Calculated properties

Task: estimate the HSE result for Mn2CoAl (#216) (uniaxially strained by -0.5% along [001]).
Answer: net spin moment 2.02 μ_B/atom
Experiment gives Mn2CoAl (F-43m) a net moment of 0.482 μB/atom (on a polycrystal).

Q: What does WC give for Co2GaGe (#225) (biaxially strained by +1.5% in the (001) plane)?
A: The net spin moment is 0.31 μ_B/atom.

Q: What does PBE0-1/3 give for Mg2NiO3 (#71)?
A: The net spin moment is 0.00 μ_B/atom.

Q: What does r²SCAN give for La2RuAlO6 (#148)?
A: The net spin moment is 0.10 μ_B/atom.

Task: estimate the GGA-PBEsol result for BaVNiSb2 (#119).
Answer: net spin moment 0.22 μ_B/atom

Q: What does rev-vdW-DF2+SOC give for MnMoS4 (#10)?
A: The net spin moment is 0.47 μ_B/atom.

Task: estimate the HSE result for SrCu3O4 (#65) (uniaxially strained by -1% along [010]) (remark: doubtful).
Answer: net spin moment 0.12 μ_B/atom

Q: What does PBEsol+SOC give for CePtIn3 (I4mm)?
A: The net spin moment is 0.13 μ_B/atom.